Computed values

compound, symmetry, system, experiment, method, remark, result
molybdenum ruthenium iridium oxide MoRuIrO6, No. 156, under biaxial strain of +0.5% in the (0001) plane, -, PET-OMat-S (machine-learned potential), -, lowest zone-centre optic mode frequency (negative when imaginary) 144.5 1/cm
MnZnSn, P4/nmm, on the lattice of MnZnGe, -, LDA, -, density of states within about 0.2 eV of the Fermi energy 0.628 states/eV per atom; spin polarization ratio near the Fermi energy -34.93 %; maximum atom-resolved spin moment 2.096 μB
Ni5CuAl4, P4/mmm, -, -, r2SCAN, -, E_form -0.55 eV per atom
CsRbNaAlH6, No. 216, under biaxial strain of +0.5% in the (001) plane, -, PBEsol, without LO-TO splitting, highest Γ-point phonon frequency 1438 1/cm
Nb-Ag compound Nb8Ag, No. 139, "(001) plane strained biaxially by +1%, remaining dimensions unchanged", -, PET-OMat-S (machine-learned potential), -, lowest zone-centre optic mode frequency (negative when imaginary) 94.28 1/cm
Ba4O3F, No. 221, -, -, HISS, -, computed band gap 0.00 eV
BaInBO3F2, No. 176, -, -, PBEsol, -, εs 15.6
Zn4SeS2Te, No. 82, under biaxial strain of +2% in the (100) plane, -, Stillinger-Weber (force field), -, E(ε) − E(0) 6.209 meV/atom; average in-plane stress (σxx + σyy)/2 (tensile > 0) 2.139 GPa
Ca2PdPtH8, C2/m, -, -, AM05, doubtful, electron band mass 0.27 m_0
scandium aluminum nitride ScAl4N5, No. 119, -, "Sc0.20Al0.80N (wurtzite, P63mc): band gap = 5.4 eV (film, optical absorption)", rVV10, -, "computed direct gap Eg,dir 2.683 eV"
rubidium sodium zinc antimonide RbNaZn2Sb2, No. 164, -, -, PBEsol, doubtful, εs 20.4
RbAsCl3F, No. 1, -, -, SevenNet-l3i5 (machine-learned potential), doubtful: it relaxed to a cell whose proportions differ from the given one's by over 8%, GH 3.05 GPa; Hill-averaged Young's modulus 8.18 GPa; VRH Poisson's ratio 0.340; vL (polycrystal) 2.240 km/s; transverse elastic wave velocity in the polycrystal 1.102 km/s; θD^el 116.7 K